First-principles data

When Al2CdZnAs2O2 (space group P21, no. 4) is calculated with HSE06, the highest zone-centre vibration of the computed cell is 677.6 cm⁻¹ and the energy of mixing from ZnAlAsO and CdAlAsO in the Pca21 structure is -1.707 meV/atom.
We ran r2SCAN on BaZnAg2Ga (space group I4mm) and found that its density is 6.953 g/cm³, its mean distance to the nearest neighbour is 2.813 Å, its lattice constant a is 4.844 Å, its lattice constant c is 9.938 Å, its mean distance from Zn to its 4 nearest neighbours is 2.690 Å and its mean distance from Ag to its 4 nearest neighbours is 2.688 Å.
We ran PBEsol on Hf2PdAg (space group P4/mmm) (on the lattice of Lu2PdAg) and found that its density of states within about 0.2 eV of the Fermi level is 1.134 states/eV per atom.
We ran optB88-vdW on PbSi4C4Sn (space group P3m1, no. 156) and found that its density of states within about 0.2 eV of the Fermi level is 0.160 states/eV per atom.
We ran LDA (VWN) on TaLuN2 (space group P63/mmc, no. 194) and found that its density of states within about 0.2 eV of the Fermi level is 0.020 states/eV per atom.
We ran r2SCAN on CoHfGe2Si2 (space group R3m, no. 160) and found that its formation energy is -0.26 eV/atom.
We ran r2SCAN on Ru2W5MoC2N2 (space group C2, no. 5) and found that its formation energy is 0.00 eV/atom.
When Hg4MgSTe4 (space group Imm2, no. 44) (uniaxially strained by -3% along [001], zero transverse strain) is calculated with MACE-MPA-0 (machine-learned potential), the lowest optical phonon at the zone centre (negative if imaginary) is 16.84 cm⁻¹.
We ran HSE06 on ZnCs2GeTe4 (space group I-42m, no. 121) (constrained to the Cs2ZnSnTe4 lattice) and found that its calculated band gap is 1.57 eV.
We ran r2SCAN+D3(BJ) on Sb4Se4BrCl3 (space group P3m1, no. 156) and found that its electron effective mass is 0.29 m_e.
We ran PBEsol on Sn2La (space group P-3m1, no. 164) (constrained to the SrSn2 lattice) and found that its density of states within about 0.2 eV of the Fermi level is 1.095 states/eV per atom, its mean Fermi velocity is 4.122 10⁵ m/s, its Drude plasma energy (mean over directions) is 4.569 eV, its Drude plasma energy (in the basal plane) is 4.707 eV, its Drude plasma energy (along c) is 4.278 eV and its resistivity times mean free path, ρλ (mean over directions) is 12.08 10⁻¹⁶ Ω m².
When Fe6AlGaSi4 (space group I4/mmm) is calculated with PBEsol (remark: without LO-TO splitting), the highest zone-center phonon is 437 cm-1.
We ran PBEsol on LaTeO3F (space group P-1, no. 2) (-0.5% uniaxial deformation along [100]) (remark: without LO-TO splitting) and found that its highest zone-center phonon is 759 cm-1.
We ran HSE06 on AlLaCa2N (space group P4/mmm, no. 123) (constrained to the Ca2LaInN lattice) and found that its density of states within about 0.2 eV of the Fermi level is 0.584 states/eV per atom.
When AlGaN2 (space group R3m, no. 160) (under biaxial strain of +2% in the (10-10) plane, other dimensions fixed) is calculated with PBEsol, the lowest optical phonon at the zone centre (negative if imaginary) is 113.2 cm⁻¹, the mean electronic relative permittivity is 5.380 and the long-wavelength refractive index (mean over directions) is 2.320. Experiment gives Al0.5Ga0.5N (alloy, P63mc) an electronic permittivity of 4.4 (film, in the basal plane, infrared ellipsometry).
We ran HSE06 on PdPtSb (space group F-43m) (remark: without LO-TO splitting) and found that its highest zone-center phonon is 186 cm-1.